Computed values

Formula & Symmetry & Case & Functional & Remark & Result & measured \\
\hline
FePd & Pm-3m & P = 4.5 GPa & r2SCAN & not the ground state & average volume per atom 13.7 Å3/atom & - \\
ordered GaTe$_{0.5}$Se$_{0.5}$ & P-6m2 & +2% uniaxial strain parallel to [11-20] & PBEsol+D3(BJ) & - & calculated band-gap energy 0.00 eV & GaTe0.5Se0.5 (alloy, monoclinic, C2/m): band gap 1.8 eV (nanostructure, photoluminescence) \\
chalcopyrite AgAlSe$_2$ & - & - & PET-OMAD-S (machine-learned potential) & - & C$_{44}$ 13.26 GPa; Poisson's ratio ν$_H$ in the Hill approximation 0.392; v$_L$ (polycrystal) 3.922 km s⁻¹; transverse sound velocity v$_t$ of the polycrystalline aggregate 1.656 km s⁻¹; elastic Debye temperature θ$_D$ 193.1 K & - \\
CoNiGeSi & P2$_1$ & -0.5% biaxial strain parallel to (100) & PBE & - & distance from Ge to its farthest first-shell neighbor 2.890 Å; lattice strain Δd/d$_0$ of the (100) planes 0.509 % & - \\
Ge$_2$BiSbS$_5$ & R3m & -0.8% uniaxial strain parallel to [0001] & rev-vdW-DF2 & - & E$_{strain}$ 0.212 meV per atom; σ (uniaxial, tension positive) -0.292 GPa & - \\
LaBiAl$_2$O$_6$ & I-42m & - & SevenNet-0+D3(BJ) (machine-learned potential) & - & lowest optical phonon frequency at Γ (imaginary shown as negative) -130.6 cm-1 & - \\
TiWAs2 & Imm2 & +0.5% biaxial strain in the (010) plane & HSEsol & - & calculated band-gap energy 0.00 eV & - \\
ordered WS$_{1.75}$Se$_{0.25}$ & P3m1 & +0.8% biaxial strain parallel to (0001) & PBE+D3(BJ) & - & E$_{strain}$ 2.044 meV per atom; ⟨σ$_∥$⟩ (tension positive) 2.277 GPa & - \\
Cd2SSe & Cc & - & PBE+D3(BJ) & - & average volume per atom 27.3 Å3/atom & - \\
BiGeSbTe₄ & P2 & -1.2% biaxial strain in the (001) plane & PBE & - & distance from Bi to its farthest first-shell neighbor 3.428 Å; lattice strain Δd/d$_0$ of the (001) planes 1.089 % & - \\
TaNbO4 & P-421m & +1.5% shear strain between [001] and [100] & PBE & - & density of states N(E) averaged over approximately E$_F$ ± 0.4 eV 0.457 states/eV per atom; E$_{strain}$ 0.795 meV per atom; τ$_{shear}$ 1.406 GPa & - \\
La$_2$O$_2$Se & P-3m1 & +1% biaxial strain parallel to (10-10) & PBEsol & - & lowest optical phonon frequency at Γ (imaginary shown as negative) 101.7 cm-1; relative permittivity ε$_r$ (electronic contribution, averaged over directions) 5.736; n$_∞$ (orientational average) 2.395 & - \\